Fe8PtNi3 in P-3m1, +1.5% uniaxial strain along [0001], other dimensions held
functional: DFT (PBEsol)
mean NN distance: 2.511 Å
shortest Fe nearest-neighbour distance: 2.500 Å
maximum first-shell Fe–neighbour separation r_max: 2.704 Å

La2NiO4 in Fmmm, +2.4% biaxial strain in the (110) plane, other dimensions held
functional: DFT (PBEsol)
theoretical electronic band gap: 0.29 eV
experiment: unstrained La2NiO4 (Cmce): optical gap = 4.0 eV (for charge-transfer excitations, at an unstated temperature)

SiO2 in P6222, -1.5% biaxial strain in the (11-20) plane
functional: PBE+D3(BJ)
atomic volume: 13.7 Å^3/atom
experiment: unstrained SiO2 (P6222): volume = 13.23 Å³/atom (diffraction)

Zr3NbN4 in Pm-3m
functional: DFT (PBE)
electronic DOS in a window of about ±0.2 eV centered on the Fermi energy: 0.416 states/eV per atom
G_VRH: 147.9 GPa
aggregate Young's modulus Y (VRH): 373.5 GPa
stiffness matrix element C11: 579.2 GPa
stiffness matrix element C12: 103.9 GPa
stiffness matrix element C44: 106.6 GPa

Sn3GeS8 in P2/m, on the lattice of Sn3GeSe8
functional: rev-vdW-DF2
mean NN distance: 2.591 Å
avg. NN distance at the S site (3 neighbors): 2.616 Å

Pt3NiAl4 in R3
functional: DFT (PBEsol)
lattice parameter a: 6.807 Å
unit-cell edge length c: 8.312 Å
ρ_calc: 11.23 g/cm3
mean NN distance: 2.507 Å

W4S5Se3 in Pm, -0.5% biaxial strain in the (001) plane
functional: PBE+D3(BJ)
maximum first-shell Se–neighbour separation r_max: 2.527 Å
lattice strain Δd/d_0 of the (001) planes: 0.175 %

YAlO3 in R32, -3% uniaxial strain along [0001], other dimensions held
functional: DFT (PBE)
remark: doubtful
hole effective mass (harmonic mean over directions): 1.724 m0

LiInCl4 in R-3m, at 2 GPa
functional: PET-OMAD-S (machine-learned potential)
remark: without LO-TO splitting
highest-frequency Γ mode without LO–TO splitting: 347 cm⁻¹

Ge2BiSbTe5 in Cm, -0.8% biaxial strain in the (001) plane
functional: PET-MAD-S 1.6 (machine-learned potential)
atomic volume: 32.3 Å^3/atom

Nb2Te3Se in P3m1
functional: DFT-LDA
remark: doubtful: it includes the strain energy of another functional's geometry
heat of formation: -0.57 eV/atom

NiCo3Si8 in Cmmm
functional: DFT (PBE)
remark: doubtful: it includes the strain energy of another functional's geometry
heat of formation: -0.45 eV/atom